DFT results

LaCe2Fe3Ge9 (Fmm2), +1.5% biaxial strain in the (001) plane; PET-OMat-S (machine-learned potential); volume 18.9 Å³ per atom
TiTaNi2Al4 (Pmm2); DFT-PBEsol; volume 14.2 Å³ per atom
UWN$_{4}$ (P4/mmm, no. 123); DFT (r2SCAN); volume 10.9 Å³ per atom
Co$_{2}$AgS$_{4}$ (Fd$\bar{3}$m, no. 227), at 5 GPa; DFT (r2SCAN); volume 15.6 Å³ per atom
VMn$_{2}$Ge (P4/mmm, no. 123); DFT-PBEsol; volume 11.6 Å³ per atom
CH$_{7}$F$_{5}$N$_{6}$O$_{2}$S (P$\bar{1}$, no. 2); rVV10; volume 9.7 Å³ per atom [lab value: volume = 10.11 Å³/atom (293 K, diffraction)]
SnPtS3Te (P3m1), +0.8% uniaxial strain along [11-20]; rev-vdW-DF2; volume 22.8 Å³ per atom
CdSn5Te6 (C2/m), +1% biaxial strain in the (001) plane; DFT-PBEsol; volume 30.6 Å³ per atom
Pb2NbO4 (I4/mmm); MACE-MPA-0 (machine-learned potential); volume 15.8 Å³ per atom
Li$_{2}$TaO$_{3}$ (Immm, no. 71); MACE-MPA-0 (machine-learned potential); volume 9.4 Å³ per atom
Au2NiIn (I4/mmm); DFT (r2SCAN); volume 16.4 Å³ per atom
TcPt$_{3}$O$_{6}$ (Cmmm, no. 65), +1.5% (010) biaxial strain; r2SCAN+SOC; volume 11.5 Å³ per atom
Fe$_{3}$GaTl$_{2}$ (P4/mmm, no. 123); DFT (LDA); volume 14.7 Å³ per atom
Pt$_{2}$NiCoAl$_{6}$ (P3m1, no. 156); MACE-MPA-0 (machine-learned potential); volume 15.1 Å³ per atom
Ca$_{3}$CdO$_{4}$ (R$\bar{3}$m, no. 166); SevenNet-0 (machine-learned potential); volume 14.0 Å³ per atom
HfMo$_{3}$S$_{6}$Te$_{2}$ (P3m1, no. 156); rev-vdW-DF2; volume 20.5 Å³ per atom
Pb$_{3}$CdSe$_{4}$ (Amm2, no. 38), at 3 GPa; DFT (LDA); volume 24.1 Å³ per atom
Co$_{6}$Rh (C2/m, no. 12); DFT-PBEsol; volume 11.1 Å³ per atom
Co$_{2}$AgCuAl$_{6}$ (P3m1, no. 156), at 3 GPa; DFT-PBEsol; volume 14.3 Å³ per atom
Ge$_{6}$SnSSe$_{6}$ (R3m, no. 160); DFT-PBEsol; volume 22.1 Å³ per atom
ScGaAl$_{2}$O$_{6}$ (P$\bar{3}$m1, no. 164), -3% uniaxial deformation along [0001]; DFT (r2SCAN); volume 9.8 Å³ per atom
VMoN2 (Pmma); DFT (r2SCAN); volume 9.3 Å³ per atom
Cs2GeCl5Br (I4mm), +1.5% uniaxial strain along [001]; hybrid DFT (HSE06); volume 33.1 Å³ per atom
Nb$_{3}$Mo$_{2}$CrC$_{2}$N$_{4}$ (Cm, no. 8); HSE12s; volume 10.1 Å³ per atom
ZrTe$_{3}$ (Cmcm, no. 63), at 4.5 GPa; r2SCAN+D3(BJ); volume 27.0 Å³ per atom [lab value: ZrTe3 (P21/m) at ambient pressure: volume = 28.95 Å³/atom (293 K, diffraction)]
InCrO$_{2}$ (C2/m, no. 12), -1.5% (010) biaxial strain; DFT-PBEsol; volume 12.2 Å³ per atom
Y$_{3}$ZnGa$_{2}$ (I4/mmm, no. 139), I4/mmm atomic arrangement with 67% mixed pairs; DFT-PBEsol; volume 21.8 Å³ per atom
KBiSn$_{2}$O$_{6}$ (R3, no. 146); DFT-PBEsol; volume 13.5 Å³ per atom
BaSrTa$_{2}$O$_{6}$ (P4/mmm, no. 123); DFT (r2SCAN); volume 13.4 Å³ per atom
stillwellite-type PbBPO$_{5}$, +2.4% (10$\bar{1}$0) biaxial strain; PET-OMat-S (machine-learned potential); volume 12.7 Å³ per atom [lab value: unstrained PbBPO5 (P3121): volume = 11.55 Å³/atom (diffraction)]
Ag$_{4}$Cd$_{2}$SnGeS$_{8}$ (Pm, no. 6); DFT-PBEsol; volume 23.0 Å³ per atom
Au3Li7 (C2/m); hybrid DFT (HSE06); volume 15.5 Å³ per atom